DFT results

Compound  Symmetry  System  Theory  Remark  Calculated energy gap [eV]  experimental value
monoclinic silver cadmium aluminum telluride AgCdAlTe$_3$(0 1 0) slab  Cm  8.9 Å thick layer  HISS+SOC  -  2.5  -
orthorhombic barium magnesium fluoride BaMgF$_4$(0 1 0) slab  Cmcm  21.6 Å thick layer  r²SCAN  -  7.7  bulk BaMgF4 (Cmc21): optical gap = 9.5 eV (absorption onset from transmission and excitation spectra)
rhombohedral magnesium boride MgB  R-3m  -  HISS  -  0.0  -
Bi2Te3-type In2Te3  R-3m  -  LDA  -  0.0  In2Te3 (F-43m): band gap = 1.04 eV (298 K, indirect)
Sr2InNbO6  P21/c  (010) surface, 8.6 Å film  r2SCAN+D3(BJ)-ATM  -  2.9  -
Ag3Co3Al2  Pm  -  HSE  -  0.0  -
La2YRhPd2Sn3  Amm2  (010) surface, 6.5 Å film  HSE  -  0.0  -
tetragonal ordered Al$_2$Sn$_{0.5}$Ge$_{0.5}$Te  I-4  -  GGA-PBEsol  -  0.9  -
tetragonal ordered Sn$_{0.5}$Ge$_{3.5}$C(1 0 0) slab  I-4m2  3.7 Å thick layer  HSE  -  0.0  -
monoclinic beryllium thallium bromide BeTlBr$_3$(0 0 1) slab  C2/m  16.3 Å thick layer  HSE  -  4.7  -
tetragonal AsTe$_3$Y$_4$(1 0 0) slab  I4/mmm  12.0 Å thick layer  r²SCAN  -  0.0  -
monoclinic vanadium nickel germanide VNiGe(0 1 0) slab  P2$_1$/m  4.0 Å thick layer  HSE  -  0.0  -
hexagonal C$_2$GeV$_4$Zn(11-20) slab  P-6m2  4.4 Å thick layer  r2SCAN+rVV10  -  0.0  -
monoclinic rubidium sodium silver phosphide RbNa$_2$Ag$_3$P$_2$  C2/m  -  HSE  -  1.2  -
tetragonal H$_2$Ra$_2$Te  I4/mmm  -  HSE  -  2.6  -
PdCo2NiGe2  P3m1  -  HISS  -  0.0  -
orthorhombic zirconium niobium antimonide ZrNbSb(1 0 0) slab  Pnma  14.7 Å thick layer  HSEsol  -  0.0  -
tetragonal Ag$_2$CuSbSe$_4$(1 0 0) slab  I-42m  5.7 Å thick layer  rev-vdW-DF2  -  0.0  -
orthorhombic lithium scandium indium telluride Li$_2$ScInTe$_4$  Fdd2  -  HISS+SOC  -  0.4  -
monoclinic LuPo$_6$Rb$_3$Sc$_2$  C2/m  -  r²SCAN  -  1.1  -
RbAg3Te2  C2/m  -  rev-vdW-DF2  doubtful: the gap is so narrow that the bands may be crossed or inverted  0.1  -
cubic ordered Ca$_3$Sn$_{0.25}$Si$_{0.75}$O  Im-3m  -  HSE  -  0.5  -
cubic niobium cobalt carbide Nb$_3$CoC$_4$  Pm-3m  -  r2SCAN+rVV10  -  0.0  -
trigonal H$_2$SSeY$_2$  P-3m1  -  HISS  -  3.2  -